{"compound": "Nb₃Mo₄", "space_group": "R3m", "method": "DFT (PBEsol)", "c33 [GPa]": 334.5, "c44 [GPa]": 121.0, "isotropic Poisson ratio (VRH)": 0.320, "vL (polycrystal) [km/s]": 6.165, "transverse elastic wave velocity in the polycrystal [km/s]": 3.174, "θD from elastic constants [K]": 418.7}
{"compound": "CaAg₂GaGe", "space_group": "I4mm", "method": "r2SCAN meta-GGA", "c33 [GPa]": 107.2, "c44 [GPa]": 27.25, "isotropic Poisson ratio (VRH)": 0.347, "vL (polycrystal) [km/s]": 4.003, "transverse elastic wave velocity in the polycrystal [km/s]": 1.936, "θD from elastic constants [K]": 237.1}
{"compound": "InPO4", "space_group": "I41/amd", "method": "r2SCAN meta-GGA", "c33 [GPa]": 415.8, "c44 [GPa]": 76.86, "maximum zone-centre phonon frequency ω_max of the modelled cell [cm-1]": 1048, "isotropic Poisson ratio (VRH)": 0.316, "vL (polycrystal) [km/s]": 6.940, "transverse elastic wave velocity in the polycrystal [km/s]": 3.599}
{"compound": "NaTaN₂", "space_group": "I-42d", "method": "DFT (PBEsol)", "c33 [GPa]": 93.78, "c44 [GPa]": 45.46, "isotropic Poisson ratio (VRH)": 0.278, "vL (polycrystal) [km/s]": 4.346, "transverse elastic wave velocity in the polycrystal [km/s]": 2.412, "θD from elastic constants [K]": 320.8}
{"compound": "K₄ZnSb₂", "space_group": "R-3m", "method": "vdW-DF2", "c33 [GPa]": 31.59, "c44 [GPa]": 1.98, "isotropic Poisson ratio (VRH)": 0.321, "vL (polycrystal) [km/s]": 2.782, "transverse elastic wave velocity in the polycrystal [km/s]": 1.429, "θD from elastic constants [K]": 133.8}
{"compound": "Nb₄TiCN₄", "space_group": "P-6m2", "measured": "Nb4TiCN4 (alloy, Fm-3m): Poisson's ratio 0.24 (sound velocity)", "method": "DFT (PBEsol)", "c33 [GPa]": 803.4, "c44 [GPa]": 156.7, "isotropic Poisson ratio (VRH)": 0.246, "vL (polycrystal) [km/s]": 8.592, "transverse elastic wave velocity in the polycrystal [km/s]": 4.989, "θD from elastic constants [K]": 751.4}
{"compound": "LiAgB₂O₄", "space_group": "I-4", "method": "DFT (PBEsol)", "c33 [GPa]": 254.6, "c44 [GPa]": 71.19, "isotropic Poisson ratio (VRH)": 0.319, "vL (polycrystal) [km/s]": 7.593, "transverse elastic wave velocity in the polycrystal [km/s]": 3.916, "θD from elastic constants [K]": 640.8}
{"compound": "Cs₄TlCl₅", "space_group": "I4", "method": "DFT (PBEsol)", "c33 [GPa]": 30.09, "c44 [GPa]": 3.53, "isotropic Poisson ratio (VRH)": 0.308, "vL (polycrystal) [km/s]": 2.456, "transverse elastic wave velocity in the polycrystal [km/s]": 1.294, "θD from elastic constants [K]": 126.8}
{"compound": "Ti₃Ge", "space_group": "Pm-3m", "method": "optPBE-vdW", "c33 [GPa]": 143.5, "c44 [GPa]": 84.86, "isotropic Poisson ratio (VRH)": 0.338}
{"compound": "MgLaPt₂P₂", "space_group": "P-3m1", "method": "N12", "c33 [GPa]": 79.54, "c44 [GPa]": 33.80, "isotropic Poisson ratio (VRH)": 0.362, "vL (polycrystal) [km/s]": 3.917, "transverse elastic wave velocity in the polycrystal [km/s]": 1.823, "θD from elastic constants [K]": 234.4}
{"compound": "NaInGeO₄", "space_group": "I-4", "method": "r2SCAN meta-GGA", "c33 [GPa]": 49.20, "c44 [GPa]": 20.51, "isotropic Poisson ratio (VRH)": 0.337, "vL (polycrystal) [km/s]": 4.222, "transverse elastic wave velocity in the polycrystal [km/s]": 2.092, "θD from elastic constants [K]": 277.1}
{"compound": "W3V", "space_group": "P4/mmm", "method": "DFT (PBEsol)", "c33 [GPa]": 506.1, "c44 [GPa]": 127.4, "isotropic Poisson ratio (VRH)": 0.302, "vL (polycrystal) [km/s]": 5.360, "transverse elastic wave velocity in the polycrystal [km/s]": 2.855, "θD from elastic constants [K]": 384.9}
{"compound": "W₂VSi₂", "space_group": "P4/mbm", "method": "DFT (PBEsol)", "c33 [GPa]": 321.8, "c44 [GPa]": 158.7, "isotropic Poisson ratio (VRH)": 0.314, "vL (polycrystal) [km/s]": 5.756, "transverse elastic wave velocity in the polycrystal [km/s]": 2.995, "θD from elastic constants [K]": 416.2}
{"compound": "BaNiGe", "space_group": "P4/nmm", "method": "DFT (PBEsol)", "c33 [GPa]": 21.95, "c44 [GPa]": 7.17, "unscreened plasma energy averaged over polarisation directions [eV]": 3.392, "ωp (basal plane) [eV]": 3.979, "direction-averaged ρλ [10⁻¹⁶ Ω m²]": 19.27, "basal-plane ρλ [10⁻¹⁶ Ω m²]": 14.42}
{"compound": "rhombohedral ScCuO₂", "method": "r2SCAN meta-GGA", "c33 [GPa]": 394.0, "c44 [GPa]": 18.45, "isotropic Poisson ratio (VRH)": 0.358}
{"compound": "ordered Cs₀.₅Rb₀.₅HBr₂", "space_group": "I422", "method": "vdW-DF3-opt2", "c33 [GPa]": 15.77, "c44 [GPa]": 4.48, "isotropic Poisson ratio (VRH)": 0.322, "vL (polycrystal) [km/s]": 2.396, "transverse elastic wave velocity in the polycrystal [km/s]": 1.228, "θD from elastic constants [K]": 129.5}